DFT results

## Ga2Al2NP3 (Cm)
GFN1-xTB (tight binding) results
bulk modulus: 73 GPa

## MoS2, two-dimensional (2D) nanosheet, +2% biaxial strain in its plane
PBE results
remark: without LO-TO splitting
highest zone-center phonon: 448 cm⁻¹

## SnGe2SiO8 (Pmmm), -1% uniaxial strain along [010]
PBE results
calculated band gap: 1.24 eV

## Cr2PbGeI2, sheet, +0.5% biaxial strain in its plane
PET-OMat-S (machine-learned potential) results
energy relative to the unstrained cell: 0.294 meV/atom
mean in-plane stress, positive in tension: 0.375 N/m

## FeSb (P63/mmc), spins ferromagnetic
PBE results
formation energy: 0.02 eV per atom
expt.: FeSb (P63/mmc): formation enthalpy -10 kJ/mol (298 K)

## Mo2S2SeTe (P3m1), +1% uniaxial strain along [11-20]
HSE06 results
calculated smallest direct gap: 0.873 eV

## rhombohedral KNbO3 (R3m)
PBE results
static dielectric constant: 27.7
expt.: KNbO3 (Amm2): static permittivity 700 (293 K, approximate value)

## GaAs (R-3m), on the lattice of GaP
PBE results
shear modulus (Hill average): 36.92 GPa
Young's modulus (Hill average): 98.71 GPa
elastic constant C11: 157.2 GPa
elastic constant C12: 73.62 GPa
elastic constant C13: 64.51 GPa
expt.: unstrained GaAs (F-43m): Young's modulus 117 GPa; unstrained GaAs (phase not stated): shear modulus 46.6 GPa (isotropic average)

## SrPbZr2O6 (I-42m)
AM05 results
electron effective mass: 0.50 electron masses

## Sr2HfGeO6 (Fm-3m)
PBEsol results
volume: 12.3 Å³ per atom

## In2AlBN4 (Pm)
LDA results
electron effective mass: 0.21 electron masses

## SnPbSi14 (P-42m)
HSE06 results
calculated band gap: 0.43 eV

## γ-TaNO, +2.25% uniaxial strain along [010]
PBEsol results
volume: 13.6 Å³ per atom
expt.: unstrained TaNO (C2/m): volume 13.51 Å³/atom (diffraction)

## FeCoF4 (Cmmm), -2.4% uniaxial strain along [010]
PBEsol+U results
magnetic moment: 0.17 μB per atom

## EuCo3Ag2 (P6/mmm)
PBE results
magnetic moment: 1.83 μB per atom

## BaCaTi2O6 (Amm2), -0.5% biaxial strain in the (001) plane
PBE results
volume: 12.6 Å³ per atom

## TiN, -3% uniaxial strain along [001]
GFN1-xTB (tight binding) results
energy relative to the unstrained cell: 7.227 meV/atom
uniaxial stress, positive in tension: -8.848 GPa

## CaYFe4O7 (C2)
PBE+U results
magnetic moment: 0.00 μB per atom

## Cu2NiPbS4 (I-4), +1.6% uniaxial strain along [001], other dimensions held
LDA results
density of states within about 0.2 eV of the Fermi level: 0.701 states/eV per atom

## WMo3Se8 (Pmm2), +1.5% biaxial strain in the (010) plane, other dimensions held
GLLB-SC results
electron effective mass: 0.69 electron masses

## Bi2Sb2S3Te2Se, sheet
PBEsol results
remark: doubtful
electron affinity: 4.38 eV

## YCl, two-dimensional (2D) nanosheet, +1.2% biaxial strain in its plane
rSCAN results
density of states within about 0.2 eV of the Fermi level: 1.800 states/eV per atom
energy relative to the unstrained cell: 1.220 meV/atom
mean in-plane stress, positive in tension: 0.750 N/m

## K2PdC2 (P-3m1), -2.25% biaxial strain in the (10-10) plane
PBEsol results
remark: doubtful
electron effective mass: 0.34 electron masses

## SnSiO4 (Pmma), at 1.5 GPa
PBE results
volume: 22.3 Å³ per atom